AlN in F-43m; DFT-PBEsol; lattice constant a: 4.378 Å; density: 3.245 g/cm³; mean distance to the nearest neighbour: 1.896 Å; mean distance from Al to its 4 nearest neighbours: 1.896 Å [expt.: a = 4.38 Å (zincblende, metastable polytype); AlN (P63mc): density = 3.3 g/cm³ (ceramic, 99% purity)]
α-Ga2O3 in R-3c, at 6 GPa; DFT-PBEsol; lattice constant a: 4.968 Å; lattice constant c: 13.31 Å; density: 6.563 g/cm³; mean distance to the nearest neighbour: 1.915 Å; shortest distance from Ga to its first shell of neighbours: 1.915 Å; longest distance from Ga to its first shell of neighbours: 2.063 Å [expt.: Ga2O3 (α (corundum type), R-3c) at ambient pressure: a = 4.979, c = 13.429 Å (297 K, X-ray diffraction), density = 6.4762 g/cm³ (297 K, X-ray density)]
kotulskite (PdTe) in No. 194, +1.5% (0001) biaxial strain; DFT-PBEsol; lattice constant a: 4.222 Å; lattice constant c: 5.535 Å; density: 9.096 g/cm³; mean distance to the nearest neighbour: 2.785 Å; shortest distance from Te to its first shell of neighbours: 2.803 Å; longest distance from Te to its first shell of neighbours: 2.803 Å [expt.: unstrained PdTe (NiAs type, P63/mmc): a = 4.152, c = 5.67 Å; unstrained PdTe (kotulskite, nickeline type, P63/mmc): density = 9.18 g/cm³]
β-Sn; DFT-PBEsol; lattice constant a: 5.828 Å; lattice constant c: 3.162 Å; density: 7.340 g/cm³; mean distance to the nearest neighbour: 3.019 Å [expt.: a = 5.82, c = 3.17 Å (white, tetragonal), density = 7.31 g/cm³ (white, tetragonal, 298 K)]
hexagonal LuAuGe in No. 186, at 12 GPa; DFT-PBEsol; lattice constant a: 4.285 Å; lattice constant c: 6.699 Å; density: 13.86 g/cm³; mean distance to the nearest neighbour: 2.638 Å; shortest distance from Lu to its first shell of neighbours: 2.837 Å; longest distance from Lu to its first shell of neighbours: 3.349 Å [expt.: LuAuGe (P63mc) at ambient pressure: a = 4.378, c = 7.114 Å (diffraction)]
tetragonal InBN2 in No. 115, -1% (001) biaxial strain; DFT-PBEsol; lattice constant a: 2.887 Å; lattice constant c: 4.677 Å; density: 6.544 g/cm³; mean distance to the nearest neighbour: 1.766 Å; shortest distance from B to its first shell of neighbours: 1.653 Å; longest distance from B to its first shell of neighbours: 1.653 Å
trigonal SrGaGeH in No. 156, +1% (0001) biaxial strain; DFT-PBEsol; lattice constant a: 4.240 Å; lattice constant c: 4.824 Å; density: 5.107 g/cm³; mean distance to the nearest neighbour: 2.121 Å; shortest distance from H to its first shell of neighbours: 1.744 Å; longest distance from H to its first shell of neighbours: 1.744 Å
tetragonal La2O2Te in No. 139; DFT-PBEsol; lattice constant a: 4.082 Å; lattice constant c: 12.95 Å; density: 6.731 g/cm³; mean distance to the nearest neighbour: 2.598 Å; shortest distance from La to its first shell of neighbours: 2.363 Å; longest distance from La to its first shell of neighbours: 2.363 Å [expt.: a = 4.113, c = 13.08 Å (diffraction)]
NaCl-type LiH; DFT-PBEsol; lattice constant a: 3.973 Å; density: 0.842 g/cm³; mean distance to the nearest neighbour: 1.986 Å; shortest distance from H to its first shell of neighbours: 1.986 Å; longest distance from H to its first shell of neighbours: 1.986 Å [expt.: a = 4.09 Å (cF8), density = 0.778 g/cm³ (single crystal, 298 K, 7Li isotope)]
Cu, at 3 GPa; DFT-PBEsol; lattice constant a: 3.544 Å; density: 9.482 g/cm³; mean distance to the nearest neighbour: 2.506 Å; shortest distance from Cu to its first shell of neighbours: 2.506 Å; longest distance from Cu to its first shell of neighbours: 2.506 Å; change in volume: -1.689 % [expt.: Cu (cubic, Fm-3m) at ambient pressure: a = 3.61 Å, density = 8.96 g/cm³ (298 K)]
δ′-NbN in P63/mmc, at 4 GPa; DFT-PBEsol; lattice constant a: 2.948 Å; lattice constant c: 5.486 Å; density: 8.603 g/cm³; mean distance to the nearest neighbour: 2.186 Å; shortest distance from Nb to its first shell of neighbours: 2.186 Å; longest distance from Nb to its first shell of neighbours: 2.186 Å [expt.: NbN (δ', anti-NiAs type, P63/mmc) at ambient pressure: a = 2.968, c = 5.535 Å (nominal formula, NbNx); NbN (δ, cubic, Fm-3m) at ambient pressure: density = 8.3 g/cm³]
gamma-Mg2GeO4; DFT-PBEsol; lattice constant a: 8.260 Å; density: 4.366 g/cm³; mean distance to the nearest neighbour: 1.868 Å; shortest distance from Mg to its first shell of neighbours: 2.064 Å; longest distance from Mg to its first shell of neighbours: 2.064 Å [expt.: a = 8.255 Å (spinel, high-pressure form), density = 4.389 g/cm³ (spinel, single crystal, 298 K)]
O3-NaCoO2 in No. 166; DFT-PBEsol; lattice constant a: 2.890 Å; lattice constant c: 15.38 Å; density: 5.099 g/cm³; mean distance to the nearest neighbour: 2.023 Å; mean distance from Na to its 6 nearest neighbours: 2.314 Å [expt.: a = 2.886, c = 15.587 Å (O3-type layered, 300 K, hexagonal setting, synchrotron powder XRD)]
TiP-type ZrAs in P63/mmc, +1% biaxial strain in the (0001) plane; DFT-PBEsol; lattice constant a: 3.819 Å; lattice constant c: 12.71 Å; density: 6.873 g/cm³; mean distance to the nearest neighbour: 2.686 Å; shortest distance from Zr to its first shell of neighbours: 2.653 Å; longest distance from Zr to its first shell of neighbours: 2.785 Å [expt.: unstrained ZrAs (hexagonal, P63/mmc): a = 3.8, c = 12.87 Å]
hexagonal TaB2, -2% (11-20) biaxial strain; DFT-PBEsol; lattice constant a: 3.051 Å; lattice constant c: 3.215 Å; density: 12.78 g/cm³; mean distance to the nearest neighbour: 1.955 Å; shortest distance from Ta to its first shell of neighbours: 2.375 Å; longest distance from Ta to its first shell of neighbours: 2.406 Å [expt.: unstrained TaB2 (P6/mmm): a = 3.096, c = 3.224 Å (polycrystal, X-ray diffraction), density = 12.58 g/cm³]
Au in Fm-3m, at 6 GPa; DFT-PBEsol; lattice constant a: 4.040 Å; density: 19.84 g/cm³; mean distance to the nearest neighbour: 2.857 Å; shortest distance from Au to its first shell of neighbours: 2.857 Å; longest distance from Au to its first shell of neighbours: 2.857 Å; change in volume: -3.061 % [expt.: Au (fc cubic, Fm-3m) at ambient pressure: density = 19.3 g/cm³ (293 K); Au (fcc, Fm-3m) at ambient pressure: a = 4.08 Å]
CdTe; DFT-PBEsol; lattice constant a: 6.502 Å; density: 5.799 g/cm³; mean distance to the nearest neighbour: 2.816 Å; mean distance from Cd to its 4 nearest neighbours: 2.816 Å [expt.: a = 6.481 Å (zincblende, 300 K), density = 5867 kg/m³ (sphalerite)]
tetragonal NiSi3P4 in No. 121, +2% (001) biaxial strain; DFT-r2SCAN; lattice constant a: 5.267 Å; lattice constant c: 10.18 Å; density: 3.140 g/cm³; mean distance to the nearest neighbour: 2.211 Å; shortest distance from Ni to its first shell of neighbours: 2.165 Å; longest distance from Ni to its first shell of neighbours: 2.165 Å [expt.: unstrained NiSi3P4 (I-42m): a = 5.16, c = 10.35 Å]
wurtzite SiC, at 20 GPa; DFT-PBEsol; lattice constant a: 2.998 Å; lattice constant c: 4.916 Å; density: 3.480 g/cm³; mean distance to the nearest neighbour: 1.835 Å; shortest distance from Si to its first shell of neighbours: 1.835 Å; longest distance from Si to its first shell of neighbours: 1.847 Å [expt.: SiC (2H wurtzite, P63mc) at ambient pressure: density = 3.2 g/cm³ (single crystal, X-ray density, X-ray diffraction); SiC (2H, P63mc) at ambient pressure: a = 3.08 Å (approximate value)]
trigonal Hf2TaC2N in No. 164; DFT-PBEsol; lattice constant a: 3.197 Å; lattice constant c: 7.788 Å; density: 13.87 g/cm³; mean distance to the nearest neighbour: 2.248 Å
W, +2% (111) biaxial strain; DFT-PBEsol; lattice constant a: 3.180 Å; density: 19.00 g/cm³; mean distance to the nearest neighbour: 2.688 Å; shortest distance from W to its first shell of neighbours: 2.688 Å; longest distance from W to its first shell of neighbours: 2.776 Å; strain normal to the (111) plane: -1.598 % [expt.: unstrained W (bcc, Im-3m): density = 19.3 g/cm³ (wire); unstrained W (cubic, Im-3m): a = 3.165 Å (293 K, asymmetric X-ray film method)]
CdCl2-type CdBr2 in No. 166, at 1 GPa; PBE+D3(BJ); lattice constant a: 3.964 Å; lattice constant c: 18.37 Å; density: 5.426 g/cm³; mean distance to the nearest neighbour: 2.783 Å; shortest distance from Br to its first shell of neighbours: 2.783 Å; longest distance from Br to its first shell of neighbours: 2.783 Å [expt.: CdBr2 (C19, R-3m) at ambient pressure: density = 5.192 g/cm³; CdBr2 (R-3m) at ambient pressure: a = 3.95 Å]
rhombohedral AlBNAs in No. 160; DFT-PBEsol; lattice constant a: 3.251 Å; lattice constant c: 16.25 Å; density: 4.243 g/cm³; mean distance to the nearest neighbour: 1.791 Å; shortest distance from N to its first shell of neighbours: 1.581 Å; longest distance from N to its first shell of neighbours: 1.581 Å
ZnO, at 6 GPa; DFT-PBEsol; lattice constant a: 3.197 Å; lattice constant c: 5.159 Å; density: 5.918 g/cm³; mean distance to the nearest neighbour: 1.949 Å; shortest distance from Zn to its first shell of neighbours: 1.949 Å; longest distance from Zn to its first shell of neighbours: 1.955 Å [expt.: ZnO (hexagonal (6mm), P63mc) at ambient pressure: density = 5.68 g/cm³ (single crystal); ZnO (wurtzite, P63mc) at ambient pressure: a = 3.25 Å (bulk)]
hexagonal ordered Si0.5Ge0.5 in No. 187; DFT-r2SCAN; lattice constant a: 3.905 Å; lattice constant c: 6.452 Å; density: 3.925 g/cm³; mean distance to the nearest neighbour: 2.380 Å; shortest distance from Ge to its first shell of neighbours: 2.396 Å; longest distance from Ge to its first shell of neighbours: 2.467 Å
rhombohedral LiYS2 in No. 166; DFT-PBEsol; lattice constant a: 3.862 Å; lattice constant c: 18.21 Å; density: 3.389 g/cm³; mean distance to the nearest neighbour: 2.692 Å; mean distance from Li to its 6 nearest neighbours: 2.687 Å [expt.: a = 3.898, c = 18.56 Å]
CuAu-I Ga0.5Al0.5As, -1.2% axial strain in the [001] direction; DFT-PBEsol; lattice constant a: 4.026 Å; lattice constant c: 5.595 Å; density: 4.515 g/cm³; mean distance to the nearest neighbour: 2.450 Å; shortest distance from As to its first shell of neighbours: 2.450 Å; longest distance from As to its first shell of neighbours: 2.453 Å
rhombohedral BeZnSeTe in No. 160; DFT-PBEsol; lattice constant a: 3.976 Å; lattice constant c: 19.42 Å; density: 5.263 g/cm³; mean distance to the nearest neighbour: 2.324 Å; shortest distance from Zn to its first shell of neighbours: 2.443 Å; longest distance from Zn to its first shell of neighbours: 2.618 Å
chalcopyrite NaPN2 in No. 122, +1.5% (001) biaxial strain; DFT-PBEsol; lattice constant a: 5.049 Å; lattice constant c: 6.895 Å; density: 3.098 g/cm³; mean distance to the nearest neighbour: 1.848 Å; shortest distance from P to its first shell of neighbours: 1.652 Å; longest distance from P to its first shell of neighbours: 1.652 Å [expt.: unstrained NaPN2 (I-42d): a = 4.972, c = 6.976 Å (quoted from Landskron et al.)]
AlB2-type MgB2; DFT-PBEsol; lattice constant a: 3.066 Å; lattice constant c: 3.489 Å; density: 2.684 g/cm³; mean distance to the nearest neighbour: 2.009 Å [expt.: a = 3.086, c = 3.524 Å (powder, 298 K, X-ray diffraction), density = 2.633 g/cm³ (AlB2 type, powder, calculated from lattice constants, X-ray)]
rhombohedral InBPSb in No. 160; DFT-PBEsol; lattice constant a: 3.899 Å; lattice constant c: 19.57 Å; density: 5.381 g/cm³; mean distance to the nearest neighbour: 2.187 Å; shortest distance from P to its first shell of neighbours: 1.950 Å; longest distance from P to its first shell of neighbours: 1.950 Å
ε-Ti2N; DFT-r2SCAN; lattice constant a: 4.935 Å; lattice constant c: 3.023 Å; density: 4.950 g/cm³; mean distance to the nearest neighbour: 2.072 Å [expt.: a = 4.946, c = 3.03 Å (β, TiO2 type), density = 4.913 g/cm³ (X-ray density)]